Calculated properties

WSeTe [No. 156]; HSE06@PBE; computed smallest direct gap: 1.088 eV
Lu3La3Ga2O10 [Fmm2]; r2SCAN; computed smallest direct gap: 1.085 eV
LaSi2TaO8 [No. 119], under 2.5 GPa; PBEsol; computed smallest direct gap: 3.225 eV
ordered Zr0.5Ti0.5S1.5Se0.5 [No. 156], applied [1-100]–[0001] shear of +3.6%; r2SCAN+D3(BJ); computed smallest direct gap: 0.463 eV
GeSi2N4 [No. 160], +1.2% isotropic strain within the (11-20) plane; LDA; computed smallest direct gap: 2.497 eV
TiSi2O6 [C2]; mBJ; computed smallest direct gap: 4.975 eV
α-GaPO4 [P3121], +3.6% biaxial strain in the (0001) plane; HSE06@PBE; computed smallest direct gap: 6.802 eV; vs lab value: unstrained GaPO4 (P3121): band gap = 7.1 eV
B1 ZnO, -3% isotropic strain within the (110) plane; GW (G₀W₀@PBE); computed smallest direct gap: 2.959 eV; vs lab value: unstrained ZnO (P63mc): band gap = 3.2 eV (300 K)
Mg2STe [P3m1], +2% biaxial strain in the (0001) plane; RPBE; computed smallest direct gap: 1.808 eV
wurtzite GaP [No. 186], uniaxial strain ε = +2.4% along [11-20]; GW (G₀W₀@PBEsol); computed smallest direct gap: 1.724 eV; vs lab value: GaP (wurtzite, P63mc): band gap = 2.13 eV (nanostructure, 4 K)
Ta2O5 [No. 25], -3% isotropic strain within the (001) plane; HSE06@PBE; computed smallest direct gap: 4.584 eV; vs lab value: unstrained Ta2O5 (Amm2): band gap = 4.0 eV (powder, diffuse reflectance)
InGa7Se7S [P3m1], +2.25% shear strain between [1-100] and [0001]; HSE06@PBE; computed smallest direct gap: 1.607 eV
ordered Hf0.5Ti0.5O2 [No. 26]; LDA; computed smallest direct gap: 3.044 eV
VPO5 [No. 15]; PBE; computed smallest direct gap: 1.294 eV
cubic ZrBaO3 [No. 221], relaxed from R3m; GW (G₀W₀@PBE); computed smallest direct gap: 4.821 eV; vs lab value: smallest direct gap = 5.3 eV (cubic perovskite, Γ-Γ)
ordered Mg0.4Zn0.6Se0.2Te0.8 [No. 160]; mBJ; computed smallest direct gap: 1.771 eV